{"compound": "gallium aluminum oxide (Ga3AlO6)", "space_group": "R3", "system": "+1.5% (0001) biaxial strain", "method": "PET-OMAD-S (machine-learned potential)", "cell volume per atom [A^3/atom]": 9.6}
{"compound": "Hf2TiSe4Te2", "space_group": "P3m1", "system": "+0.8% (0001) biaxial strain", "method": "rev-vdW-DF2", "cell volume per atom [A^3/atom]": 26.5}
{"compound": "FeCoSn2", "space_group": "P2/m", "method": "GGA-PBE", "maximum spin magnetic moment on a single atom [μB]": 1.790}
{"compound": "intermetallic FeRu", "space_group": "R-3m", "method": "r²SCAN", "remark": "not the ground state", "net magnetic moment μ [Bohr magnetons per atom]": 1.25}
{"compound": "barium niobium titanium oxide (Ba2NbTiO6)", "space_group": "P4/mmm", "system": "[100]–[001] shear strain: +6.75%", "method": "PET-OMat-S (machine-learned potential)", "remark": "without LO-TO splitting", "highest Γ-point phonon frequency [cm-1]": 610}
{"compound": "BaSr2P2O8", "space_group": "R-3m", "method": "HSE06@PBE", "calculated E_g [eV]": 7.06}
{"compound": "antifluorite dimagnesium silicide", "method": "AM05", "remark": "without LO-TO splitting", "highest Γ-point phonon frequency [cm-1]": 283, "lab value": "highest zone-centre phonon 267 cm⁻¹ (at 300 K)"}
{"compound": "rubidium yttrium chromium oxide (RbYCr2O6)", "space_group": "P4/mmm", "system": "-1.2% strain applied along the [100] axis", "method": "RPBE", "calculated E_g [eV]": 0.00}
{"compound": "Al6P5As", "space_group": "P3m1", "system": "+1% (0001) biaxial strain", "method": "LDA", "energy relative to the unstrained structure [meV/atom]": 2.391, "half-trace of the in-plane stress tensor (compression negative) [GPa]": 1.857}
{"compound": "CuPt-type InGaP2", "system": "+1.5% strain applied along the [0001] axis", "method": "GW (G0W0@PBE)", "calculated E_g [eV]": 1.39, "lab value": "unstrained Ga0.5In0.5P (CuPt-ordered, R3m): band gap 1.85 eV (298 K, ordered alloy, smallest gap observed)"}
{"compound": "Mo2Se3Te", "space_group": "Imm2", "system": "-3% (010) biaxial strain", "method": "LDA", "remark": "doubtful", "effective mass of electrons [m_e]": 0.49}
{"compound": "gallium lead silicide (Ga4PbSi)", "space_group": "R3m", "system": "+2% strain applied along the [0001] axis", "method": "PET-OMat-S (machine-learned potential)", "cell volume per atom [A^3/atom]": 22.4}
{"compound": "MgSnGe2O7", "space_group": "C2", "method": "HSE06@PBE", "calculated E_g^dir [eV]": 4.540}
{"compound": "TiSiC2", "space_group": "P6_3mc", "method": "optB88-vdW", "remark": "doubtful", "effective mass of electrons [m_e]": 0.57}
{"compound": "Hf2S2SeTe", "system": "2D form", "method": "r²SCAN", "electron affinity (EA) [eV]": 4.85}
{"compound": "B2 MgAg", "method": "PBE+D2", "stiffness matrix element C44 [GPa]": 48.22, "Voigt-Reuss-Hill Poisson ratio ν_VRH": 0.288, "aggregate compressional wave velocity V_P [km/s]": 4.434, "transverse wave speed c_T in a polycrystalline solid [km/s]": 2.418, "Θ_D (elastic) [K]": 301.6, "lab value": "C44 48 GPa (B2, single crystal, 298 K)"}
{"compound": "Bi2Te2S", "space_group": "R-3m", "system": "+1.2% (0001) biaxial strain", "method": "PET-OMAD-S+D3(BJ) (machine-learned potential)", "remark": "without LO-TO splitting", "highest Γ-point phonon frequency [cm-1]": 199}
{"compound": "GaBPSb", "space_group": "R3m", "method": "GGA-PBEsol", "cell volume per atom [A^3/atom]": 17.8}
{"compound": "vanadium platinum telluride (VPtTe4)", "space_group": "P2/m", "method": "r²SCAN+rVV10", "remark": "doubtful: it includes the strain energy of another functional's geometry", "formation enthalpy [eV atom⁻¹]": -0.39}
{"compound": "In5Ga2PAs6", "space_group": "R3m", "method": "GGA-PBE", "remark": "doubtful: it includes the strain energy of another functional's geometry", "formation enthalpy [eV atom⁻¹]": -0.25}
{"compound": "Cd6Se5Te", "space_group": "R3", "system": "+2% strain applied along the [0001] axis", "method": "PBE0@PBE", "calculated E_g [eV]": 2.03}
{"compound": "tungsten chromium oxide (WCr3O8)", "space_group": "Pm", "system": "-1.5% (001) biaxial strain", "method": "MACE-MPA-0 (machine-learned potential)", "energy relative to the unstrained structure [meV/atom]": 3.012, "half-trace of the in-plane stress tensor (compression negative) [GPa]": -2.837}
{"compound": "tantalum niobium nitride (TaNb3N4)", "space_group": "Pmm2", "system": "+4.5% (001) biaxial strain", "method": "PET-OMat-S (machine-learned potential)", "frequency of the lowest Γ-point optical mode (negative values denote imaginary frequencies) [cm-1]": 144.9}
{"compound": "hafnium zirconium sulfide (Hf3ZrS8)", "space_group": "P2/m", "system": "lattice fixed to that of Hf3TiS8", "method": "PBE+D3(BJ)", "calculated E_g [eV]": 0.58}
{"compound": "Al4P2AsSb", "space_group": "Pmm2", "system": "-2% uniaxial strain along [010]", "method": "GFN1-xTB (tight binding)", "remark": "without LO-TO splitting", "highest Γ-point phonon frequency [cm-1]": 422}
{"compound": "SnCd3Se2Te2", "space_group": "P4mm", "method": "rev-vdW-DF2", "remark": "doubtful", "cell volume per atom [A^3/atom]": 26.4}
{"compound": "Ta3VW2N6", "space_group": "Pmm2", "system": "+3% biaxial strain in the (001) plane", "method": "r²SCAN", "cell volume per atom [A^3/atom]": 10.7}
{"compound": "platinum germanide (Pt2Ge)", "space_group": "P6_3/mmc", "method": "GGA-PBEsol", "cell volume per atom [A^3/atom]": 15.2}
{"compound": "Li8PbO6", "space_group": "R-3", "system": "+1.6% uniaxial strain along [0001]", "method": "PBE0@PBE", "calculated E_g^dir [eV]": 4.834}
{"compound": "In4P3As", "space_group": "Cm", "method": "PET-OMat-S (machine-learned potential)", "Θ_D (elastic) [K]": 273.9}
{"compound": "lanthanum lutetium aluminum oxide (LaLuAl2O6)", "space_group": "R32", "system": "+2.4% (0001) biaxial strain", "method": "HSE06@PBE", "remark": "doubtful: the result may have an error that comes from the set-up or the analysis", "calculated E_g^dir [eV]": 6.776}
{"compound": "In2SeS", "space_group": "P-6m2", "system": "at a pressure of 1.5 GPa", "method": "PBE+D3", "calculated E_g^dir [eV]": 0.444}